{"compound": "AgAuTi4", "space_group": "P4/mmm", "method": "AM05", "mean atomic volume [Å³ per atom]": 16.7}
{"compound": "NiZn4Cu2", "space_group": "I4/mmm", "method": "DFT-HSE06", "mean atomic volume [Å³ per atom]": 14.0}
{"compound": "LaSrNO", "space_group": "R3m", "method": "DFT-r2SCAN", "mean atomic volume [Å³ per atom]": 18.1}
{"compound": "Au5LaF8", "space_group": "I-4m2", "method": "DFT-PBEsol", "mean atomic volume [Å³ per atom]": 19.0}
{"compound": "ordered PtNiGe0.5Si0.5", "space_group": "P4mm", "method": "WC", "mean atomic volume [Å³ per atom]": 13.2}
{"compound": "ordered In0.5Al0.5P0.5Sb0.5", "space_group": "Cm", "method": "DFT-PBEsol", "mean atomic volume [Å³ per atom]": 26.9}
{"compound": "CdAg2SiS4", "space_group": "I-42m", "method": "PET-OMat-S (machine-learned potential)", "mean atomic volume [Å³ per atom]": 22.8}
{"compound": "magnesium metaniobate", "space_group": "C2/m", "method": "PBEsol+U", "remark": "doubtful: the cells may differ in a second way, such as a distortion that only some of them made, so their differences needn't come from the stated change", "mean atomic volume [Å³ per atom]": 12.3, "observed": "MgNb2O6 (Pbcn): volume 11.31 Å³/atom (diffraction)"}
{"compound": "PdFr2H6", "space_group": "Fm-3m", "system": "P = 3 GPa", "method": "DFT-PBEsol", "mean atomic volume [Å³ per atom]": 17.4}
{"compound": "Pt3K2Se4", "space_group": "Fmmm", "method": "DFT-PBEsol", "mean atomic volume [Å³ per atom]": 25.6}
{"compound": "In4NAs3", "space_group": "Amm2", "system": "biaxially strained by -2.25% in the (001) plane", "method": "DFT-PBEsol", "mean atomic volume [Å³ per atom]": 24.1}
{"compound": "BiSbTe5", "space_group": "Cm", "method": "DFT (LDA)", "mean atomic volume [Å³ per atom]": 34.5}
{"compound": "BiSbAlS4Cl", "space_group": "Cm", "method": "rVV10", "mean atomic volume [Å³ per atom]": 22.9}
{"compound": "Ga3PdSc2", "space_group": "P3m1", "method": "OFR2", "mean atomic volume [Å³ per atom]": 17.7}
{"compound": "zinc-blende indium(III) antimonide", "space_group": "F-43m", "system": "biaxially strained by +2% in the (001) plane", "method": "WC", "mean atomic volume [Å³ per atom]": 34.8, "observed": "unstrained InSb (F-43m): volume 33.85 Å³/atom (diffraction)"}
{"compound": "In4GeS3", "space_group": "I4/mmm", "system": "+1% uniaxial strain along [100]", "method": "PET-OMat-S (machine-learned potential)", "mean atomic volume [Å³ per atom]": 22.9}
{"compound": "CuZrTi", "space_group": "I4mm", "method": "r²SCAN-L", "mean atomic volume [Å³ per atom]": 17.3}
{"compound": "D022 Ni3V", "system": "biaxially strained by -0.75% in the (001) plane", "method": "DFT-r2SCAN", "mean atomic volume [Å³ per atom]": 10.8, "observed": "unstrained Ni3V (I4/mmm): volume 11.14 Å³/atom (diffraction)"}
{"compound": "Ca2C3", "space_group": "C2/m", "method": "DFT-PBEsol", "mean atomic volume [Å³ per atom]": 14.2}
{"compound": "BaSeI", "space_group": "Immm", "method": "SevenNet-0 (machine-learned potential)", "mean atomic volume [Å³ per atom]": 42.2}
{"compound": "In2Al2As3Sb", "space_group": "R3m", "system": "+1% uniaxial strain along [1-100]", "method": "DFT-r2SCAN", "mean atomic volume [Å³ per atom]": 27.2}
{"compound": "WRh2Al", "space_group": "P4/mmm", "method": "OFR2", "mean atomic volume [Å³ per atom]": 13.8}
{"compound": "MgInAlSe4", "space_group": "I-4", "method": "DFT-PBEsol", "mean atomic volume [Å³ per atom]": 26.7}
{"compound": "GaAgSe2O8", "space_group": "C2/m", "method": "DFT (LDA)", "mean atomic volume [Å³ per atom]": 12.6}
{"compound": "ordered Ga1.5Al0.5NP", "space_group": "R3m", "method": "HISS", "mean atomic volume [Å³ per atom]": 15.3}
{"compound": "Zn2CdSSe2", "space_group": "Imm2", "method": "PBE0-1/3", "mean atomic volume [Å³ per atom]": 23.6}
{"compound": "Ca2GeTe3", "space_group": "P-3m1", "method": "DFT-r2SCAN", "mean atomic volume [Å³ per atom]": 30.9}
{"compound": "Mg2Pb5S4Se3", "space_group": "R3m", "method": "DFT-r2SCAN", "mean atomic volume [Å³ per atom]": 25.3}
{"compound": "In5AlAs3Bi3", "space_group": "P3m1", "method": "DFT-r2SCAN", "mean atomic volume [Å³ per atom]": 32.3}
{"compound": "Hf2SiN4", "space_group": "P-3m1", "method": "TPSS", "mean atomic volume [Å³ per atom]": 13.4}
{"compound": "ScGa5InSb7", "space_group": "R3m", "method": "DFT-PBEsol", "mean atomic volume [Å³ per atom]": 30.3}
{"compound": "MoP", "space_group": "P-6m2", "method": "DFT-PBEsol", "mean atomic volume [Å³ per atom]": 14.1, "observed": "volume 14.35 Å³/atom (diffraction)"}